Simulation summary

orthorhombic Ti3AsN [Cmcm], neutral point defect N_As, 30-atom simulation cell by OFR2 => electronic density of states near the Fermi level (within about 0.4 eV) 0.530 states/eV per atom
wurtzite-stannite MnCu2SiSe4, point defect Ga_Si, site fraction 1/4 by HSE06 => theoretical largest energy gap near the Fermi level 1.675 eV, theoretical energy gap between occupied and unoccupied states 0.000 eV, cell spin magnetic moment 19 μ_B, largest local spin magnetic moment μ_spin 4.468 μ_B
tetragonal CoYSb2 [P4/nmm], neutral point defect Vac_Y, 32 atoms per supercell, pure elements as reference by r2SCAN (remark: doubtful) => energy of formation 3.80 eV
triclinic Ga3In3P2As4 [P1], neutral point defect Vac_As (site 3 of 4), 24-atom simulation cell by r2SCAN-L => theoretical energy gap between occupied and unoccupied states 0.000 eV
iridium, film, in (0001) orientation,, ~13 Å thick, outermost Ir replaced by Pd by r2SCAN => work function 4.96 eV
orthorhombic Pb5S3SeTe [Imm2], (100) facet, 4.3 Å slab by HSE06 => theoretical E_gap 1.45 eV
Ba3Zn4Si4 [Immm], neutral Zn vacancy (3-fold site), 33-atom cell by PBEsol => electronic density of states near the Fermi level (within about 0.4 eV) 0.390 states/eV per atom
4Hb-tantalum(IV) selenide [P6_3/mmc], point defect Ni_Ta (site 2 of 2), site fraction 1/12 by r2SCAN+rVV10 (remark: doubtful) => largest local spin magnetic moment μ_spin 1.069 μ_B
Ta2O5 [Cmmm], Y substituting for Ta, 1 in 8 by TM (remark: doubtful: the moment doesn't fit the electron count, so bands are partly filled on this k-mesh) => cell spin magnetic moment 1.702 μ_B, largest local spin magnetic moment μ_spin 0.228 μ_B
orthorhombic Pt2Hf3Mg [Pmc2_1], (110) facet, 7.8 Å slab by MS1 => electronic density of states near the Fermi level (within about 0.2 eV) 0.829 states/eV per atom
monoclinic TaNO [C2/m] by PBEsol => theoretical min. direct gap 2.406 eV [observed: smallest direct gap 2.59 eV (powder, optical)]
orthorhombic Al2Au3 [Pnma], (100) facet, 11.9 Å slab by PBEsol => E_surf 1.40 J/m^2